How well do first-principles methods describe Nd3NiGaSe7 (P63)?

### Lattice constant c
| source | value | notes |
|---|---|---|
| PBE | 6.583 Å | calculated |
| expt. | 6.407 Å | powder XRD |

### Lattice constant a
| source | value | notes |
|---|---|---|
| PBE | 10.25 Å | calculated |
| expt. | 10.212 Å | powder XRD |